Relaxed structures from a DFT study of Ba on Ga's site in Ga2O3 (C2/m); tetrahedral Ga site

They can include metastable forms, forms that only their symmetry keeps from distorting, and reference structures, such as a clean host or a free molecule. Many lattices were held, and may come from another functional.

A supercell with the defect (1 Ba, 35 Ga and 54 O atoms, charge -1), relaxed in r2SCAN:
90
Lattice="0 9.1397 0 7.5287 4.5699 -5.651 -10.8849 0 -5.6579" pbc="T T T"
O -3.862 6.485 -10.163
O -3.853 11.817 -10.156
O -3.705 9.147 -9.855
Ga -2.646 7.684 -9.641
Ga -2.644 10.61 -9.64
Ba -2.689 4.585 -9.53
O -5.852 4.572 -9.127
O 0.226 6.071 -9.134
O -6.059 7.652 -9.095
O 0.249 9.14 -9.117
O -6.056 10.634 -9.096
O 0.227 12.209 -9.134
O -2.118 7.589 -7.859
O -2.116 10.688 -7.858
O -1.731 4.565 -7.417
Ga -5.361 7.593 -7.395
Ga -5.363 10.685 -7.394
Ga -5.436 4.569 -7.331
Ga 0.594 6.07 -7.32
Ga 0.664 9.141 -7.323
Ga 0.591 12.211 -7.318
O -4.33 6.052 -7.15
O -4.332 3.085 -7.144
O 1.628 7.594 -7.059
O -4.392 9.14 -7.071
O 1.628 10.688 -7.059
O 1.63 4.57 -7.028
Ga -8.567 1.494 -6.795
Ga -8.567 7.641 -6.795
Ga -8.67 4.568 -6.68
Ga 3.554 4.57 -6.715
Ga 3.534 7.626 -6.74
Ga -2.49 9.139 -6.711
Ga 3.534 10.656 -6.738
Ga -2.453 3.043 -6.567
Ga -2.451 6.092 -6.567
O -6.667 1.615 -6.069
O -6.663 7.521 -6.069
O 5.375 7.678 -6.073
O 5.378 10.607 -6.071
O -6.754 4.569 -6.032
O 5.456 4.571 -6.04
O -0.646 9.139 -5.985
O -0.579 2.965 -5.854
O -0.579 6.173 -5.858
O -8.559 9.134 -5.57
O 3.374 9.141 -5.361
O -8.816 3.055 -5.291
O -8.815 6.084 -5.292
O 3.381 6.078 -5.309
O -2.701 7.617 -5.279
O -2.701 10.661 -5.278
O 3.382 12.202 -5.308
O -2.692 4.57 -5.146
Ga -6.882 9.139 -4.684
Ga -6.949 3.036 -4.629
Ga -6.949 6.104 -4.629
Ga 5.227 6.151 -4.629
Ga 5.28 9.141 -4.625
Ga 5.232 12.133 -4.63
Ga -0.827 4.567 -4.475
Ga -0.795 7.619 -4.537
Ga -0.795 10.659 -4.534
O -5.042 3.036 -4.333
O -5.042 6.102 -4.334
O -5.016 9.139 -4.32
O 1.081 4.569 -4.223
O 1.105 7.625 -4.249
O 1.104 10.653 -4.248
Ga -4.054 1.528 -3.994
Ga 2.069 3.044 -3.978
Ga -4.107 4.57 -3.979
Ga 2.068 6.094 -3.978
Ga -4.053 7.61 -3.995
Ga 2.11 9.139 -4.034
O -1.188 9.138 -3.412
O -1.157 3.026 -3.342
O -1.157 6.112 -3.346
O 2.66 9.139 -2.322
O -3.631 1.518 -2.219
O 2.577 3.072 -2.213
O -3.685 4.571 -2.229
O 2.577 6.064 -2.214
O -3.629 7.622 -2.219
Ga -0.681 3.02 -1.556
Ga -0.681 6.117 -1.56
Ga -0.682 9.138 -1.636
O 0.36 1.499 -1.399
O 0.36 7.637 -1.402
O 0.297 4.569 -1.293

A supercell with the defect (1 Ba, 63 Ga and 96 O atoms, charge -1), relaxed in r2SCAN:
160
Lattice="0 -12.1863 0 10.8849 0 5.6579 -2.7817 -6.0931 11.3065" pbc="T T T"
O -0.337 -7.536 1.402
O -0.337 -4.65 1.402
Ba 0.644 -12.186 1.725
Ga 0.696 -9.03 1.666
Ga 0.722 -6.093 1.687
Ga 0.696 -3.156 1.666
O 3.579 -10.686 2.176
O 3.584 -7.622 2.206
O 3.584 -4.564 2.206
O 3.58 -1.5 2.176
O 1.203 -9.154 3.448
O 1.231 -6.093 3.446
O 1.203 -3.032 3.448
O 1.518 -12.186 3.876
Ga 3.985 -10.681 3.979
Ga 4.041 -7.622 3.983
Ga 4.041 -4.563 3.984
Ga 3.985 -1.505 3.979
O 5.012 -12.186 4.272
O 5.015 -9.16 4.256
O 5.02 -6.093 4.266
O 5.016 -3.027 4.256
Ga 6.937 -12.187 4.59
Ga 6.917 -9.12 4.555
Ga 0.842 -7.621 4.594
Ga 6.931 -6.094 4.592
Ga 0.841 -4.566 4.595
Ga 6.918 -3.066 4.554
Ga 0.864 -13.719 4.733
Ga 0.864 -10.654 4.732
O 8.751 -9.062 5.223
O 8.752 -3.124 5.223
O 8.831 -12.186 5.275
O 2.722 -7.613 5.307
O 8.822 -6.093 5.285
O 2.722 -4.572 5.307
O 2.78 -13.785 5.415
O 2.78 -10.587 5.414
O 6.756 -10.673 5.997
O 0.659 -9.132 6.025
O 6.754 -7.596 5.976
O 0.672 -6.093 5.962
O 6.754 -4.589 5.976
O 0.659 -3.054 6.025
O 6.756 -1.513 5.997
O 0.657 -12.186 6.178
Ga 8.58 -10.599 6.694
Ga 2.591 -9.131 6.735
Ga 8.65 -7.612 6.681
Ga 2.567 -6.093 6.692
Ga 8.65 -4.576 6.681
Ga 2.591 -3.055 6.736
Ga 8.581 -1.589 6.693
Ga 2.549 -12.186 6.773
O 10.361 -10.241 6.856
O 10.362 -1.945 6.856
O -1.68 -13.708 7.024
O -1.68 -10.665 7.024
O -1.676 -7.627 6.988
O -1.676 -4.559 6.988
O 4.46 -12.185 7.074
O 4.494 -9.119 7.078
O 4.473 -6.092 7.055
O 4.494 -3.066 7.078
Ga -0.692 -6.093 7.22
Ga -0.69 -15.229 7.317
Ga 5.451 -13.712 7.338
Ga 5.451 -10.659 7.338
Ga -0.69 -9.144 7.316
Ga 5.494 -7.601 7.341
Ga 5.495 -4.583 7.341
Ga -0.714 -12.186 7.402
O 8.391 -12.187 7.847
O 2.209 -13.728 7.916
O 2.209 -10.644 7.916
O 8.151 -9.078 7.882
O 2.224 -7.612 7.861
O 8.25 -6.093 7.851
O 2.224 -4.573 7.861
O 8.151 -3.109 7.882
O -0.111 -6.093 8.932
O -0.208 -15.214 9.085
O 5.969 -13.692 9.104
O 5.969 -10.68 9.104
O -0.208 -9.158 9.084
O 5.939 -7.606 9.122
O 5.939 -4.579 9.122
O -0.246 -12.186 9.162
Ga 8.791 -12.186 9.65
Ga 8.809 -9.145 9.603
Ga 2.741 -7.634 9.623
Ga 8.794 -6.093 9.606
Ga 2.741 -4.552 9.623
Ga 8.809 -3.04 9.603
Ga 2.682 -13.709 9.682
Ga 2.682 -10.663 9.682
O 3.72 -15.21 9.934
O 9.841 -13.698 9.87
O 3.687 -12.186 9.949
O 9.841 -10.674 9.87
O 3.721 -9.161 9.934
O 9.808 -7.616 9.897
O 3.697 -6.093 9.933
O 9.808 -4.569 9.897
Ga -0.476 -16.786 10.152
Ga -0.476 -7.586 10.152
Ga 5.62 -15.224 10.254
Ga -0.576 -13.724 10.297
Ga 5.595 -12.186 10.27
Ga -0.575 -10.648 10.297
Ga 5.621 -9.148 10.254
Ga 5.601 -6.093 10.279
O 1.413 -16.662 10.908
O 1.413 -7.71 10.908
O 7.492 -15.218 10.953
O 1.329 -13.697 10.96
O 7.48 -12.186 10.969
O 1.329 -10.675 10.96
O 7.491 -9.153 10.953
O 7.486 -6.093 10.954
O -0.461 -6.093 11.363
O -0.727 -15.214 11.673
O 5.425 -13.705 11.673
O -0.733 -12.186 11.69
O 5.425 -10.667 11.673
O -0.727 -9.158 11.673
O 5.426 -7.624 11.673
O 5.426 -4.561 11.673
Ga 1.155 -15.237 12.342
Ga 1.156 -9.134 12.342
Ga 1.216 -6.093 12.282
Ga 7.297 -13.716 12.384
Ga 1.15 -12.186 12.362
Ga 7.297 -10.656 12.384
Ga 7.301 -7.622 12.367
Ga 7.301 -4.563 12.367
O 3.06 -12.186 12.647
O 3.094 -6.093 12.65
O 3.073 -15.23 12.675
O 3.073 -9.142 12.675
Ga 4.055 -13.702 12.945
Ga 4.056 -10.67 12.946
Ga 4.071 -16.748 12.961
Ga 4.07 -7.624 12.961
O 6.96 -15.239 13.543
O 6.961 -12.186 13.538
O 6.961 -9.133 13.543
O 6.945 -6.093 13.512
O 4.507 -16.76 14.739
O 4.485 -13.688 14.718
O 4.486 -10.685 14.718
O 4.507 -7.613 14.739
Ga 7.41 -15.259 15.347
Ga 7.408 -12.185 15.326
Ga 7.411 -9.112 15.347
Ga 7.405 -6.092 15.296
O 8.449 -16.776 15.55
O 8.449 -7.594 15.55
O 8.397 -13.718 15.613
O 8.397 -10.652 15.614

A supercell with the defect (1 Ba, 35 Ga and 54 O atoms, charge -1), relaxed in HSE06:
90
Lattice="0 9.1259 0 7.529 4.563 -5.6313 -10.8985 0 -5.6559" pbc="T T T"
O -3.87 6.466 -10.123
O -3.862 11.807 -10.115
O -3.703 9.133 -9.854
Ga -2.659 7.671 -9.63
Ga -2.657 10.595 -9.63
Ba -2.675 4.578 -9.54
O -5.85 4.565 -9.109
O 0.248 6.062 -9.108
O -6.047 7.645 -9.076
O 0.272 9.126 -9.096
O -6.044 10.614 -9.078
O 0.248 12.19 -9.108
O -2.139 7.581 -7.854
O -2.137 10.671 -7.853
O -1.786 4.56 -7.412
Ga -5.356 7.584 -7.381
Ga -5.358 10.668 -7.38
Ga -5.429 4.563 -7.32
Ga 0.624 6.067 -7.301
Ga 0.683 9.127 -7.31
Ga 0.622 12.187 -7.3
O -4.344 3.078 -7.119
O -4.341 6.046 -7.125
O -4.393 9.127 -7.06
O 1.644 4.564 -7.011
O 1.645 7.588 -7.039
O 1.644 10.668 -7.039
Ga -8.566 1.491 -6.799
Ga -8.566 7.631 -6.799
Ga -8.673 4.562 -6.677
Ga 3.573 4.563 -6.704
Ga 3.554 7.616 -6.728
Ga -2.486 9.126 -6.712
Ga 3.554 10.639 -6.726
Ga -2.458 3.038 -6.564
Ga -2.456 6.085 -6.563
O -6.668 1.618 -6.071
O -6.664 7.505 -6.071
O 5.392 7.665 -6.064
O 5.396 10.593 -6.062
O -6.758 4.563 -6.038
O 5.467 4.564 -6.036
O -0.642 9.126 -5.994
O -0.575 2.962 -5.865
O -0.575 6.164 -5.869
O -8.539 9.121 -5.575
O -8.817 3.052 -5.279
O -8.816 6.073 -5.28
O 3.399 6.069 -5.287
O -2.693 7.602 -5.267
O 3.392 9.128 -5.343
O -2.693 10.649 -5.266
O 3.4 12.183 -5.287
O -2.681 4.563 -5.121
Ga -6.876 9.125 -4.677
Ga -6.947 3.031 -4.627
Ga -6.947 6.095 -4.628
Ga 5.239 6.142 -4.607
Ga 5.293 9.128 -4.607
Ga 5.244 12.116 -4.608
Ga -0.818 4.561 -4.469
Ga -0.781 7.604 -4.538
Ga -0.781 10.646 -4.536
O -5.037 3.033 -4.327
O -5.037 6.092 -4.328
O 1.119 7.612 -4.253
O -5.009 9.125 -4.323
O 1.119 10.639 -4.253
O 1.094 4.562 -4.228
Ga -4.054 1.527 -4
Ga 2.074 3.041 -3.976
Ga -4.107 4.563 -3.979
Ga 2.073 6.084 -3.976
Ga -4.054 7.598 -4
Ga 2.113 9.126 -4.039
O -1.151 9.125 -3.415
O -1.122 3.02 -3.341
O -1.122 6.104 -3.344
O 2.645 9.125 -2.329
O -3.636 1.516 -2.228
O 2.565 3.065 -2.213
O -3.685 4.565 -2.234
O 2.566 6.058 -2.214
O -3.635 7.611 -2.228
Ga -0.663 3.015 -1.556
Ga -0.663 6.107 -1.56
Ga -0.667 9.124 -1.638
O 0.365 1.496 -1.384
O 0.365 7.626 -1.387
O 0.308 4.562 -1.294

A supercell with the defect (1 Ba, 35 Ga and 54 O atoms, charge -1), relaxed in PBEsol:
90
Lattice="0 9.148 0 7.5225 4.574 -5.6366 -10.8866 0 -5.6577" pbc="T T T"
O -3.843 6.493 -10.195
O -3.832 11.837 -10.182
O -3.698 9.16 -9.835
Ga -2.645 7.692 -9.63
Ga -2.641 10.626 -9.629
Ba -2.706 4.596 -9.504
O -5.835 4.578 -9.124
O 0.219 6.077 -9.12
O -6.05 7.66 -9.086
O 0.247 9.149 -9.103
O -6.046 10.647 -9.088
O 0.22 12.22 -9.119
O -2.107 7.594 -7.853
O -2.103 10.7 -7.851
O -1.714 4.569 -7.414
Ga -5.35 7.602 -7.387
Ga -5.353 10.694 -7.386
Ga -5.427 4.573 -7.325
Ga 0.605 6.075 -7.31
Ga 0.675 9.15 -7.313
Ga 0.601 12.224 -7.309
O -4.323 3.088 -7.153
O -4.319 6.058 -7.162
O 1.636 7.601 -7.053
O -4.385 9.149 -7.06
O 1.635 10.7 -7.053
O 1.639 4.575 -7.018
Ga -8.559 1.494 -6.793
Ga -8.559 7.646 -6.793
Ga -8.66 4.571 -6.683
Ga 3.564 4.574 -6.709
Ga 3.54 7.633 -6.734
Ga -2.48 9.147 -6.71
Ga 3.541 10.666 -6.731
Ga -2.443 3.048 -6.563
Ga -2.442 6.094 -6.562
O -6.66 1.61 -6.063
O -6.655 7.532 -6.063
O 5.379 7.689 -6.065
O 5.386 10.615 -6.062
O -6.743 4.573 -6.028
O 5.466 4.576 -6.032
O -0.638 9.147 -5.979
O -0.568 2.969 -5.844
O -0.569 6.178 -5.849
O -8.569 9.14 -5.56
O 3.383 9.151 -5.351
O -8.806 3.057 -5.294
O -8.804 6.09 -5.296
O 3.392 6.084 -5.3
O -2.693 7.623 -5.277
O -2.693 10.671 -5.275
O 3.394 12.214 -5.3
O -2.687 4.574 -5.146
Ga -6.882 9.146 -4.681
Ga -6.943 3.038 -4.623
Ga -6.941 6.11 -4.623
Ga 5.241 6.161 -4.619
Ga 5.29 9.151 -4.614
Ga 5.247 12.144 -4.621
Ga -0.817 4.571 -4.466
Ga -0.784 7.625 -4.528
Ga -0.785 10.669 -4.525
O -5.032 3.038 -4.341
O -5.031 6.108 -4.342
O -5.011 9.147 -4.316
O 1.093 4.572 -4.217
O 1.118 7.632 -4.248
O 1.118 10.661 -4.247
Ga -4.049 1.528 -3.996
Ga 2.078 3.045 -3.972
Ga -4.104 4.574 -3.98
Ga 2.076 6.1 -3.972
Ga -4.049 7.618 -3.995
Ga 2.119 9.147 -4.023
O -1.188 9.146 -3.413
O -1.153 3.029 -3.339
O -1.153 6.115 -3.344
O 2.685 9.146 -2.316
O -3.613 1.52 -2.224
O 2.599 3.073 -2.211
O -3.672 4.576 -2.233
O 2.6 6.069 -2.212
O -3.611 7.628 -2.224
Ga -0.665 3.02 -1.553
Ga -0.665 6.121 -1.56
Ga -0.667 9.145 -1.64
O 0.375 1.499 -1.422
O 0.374 7.642 -1.426
O 0.308 4.571 -1.29
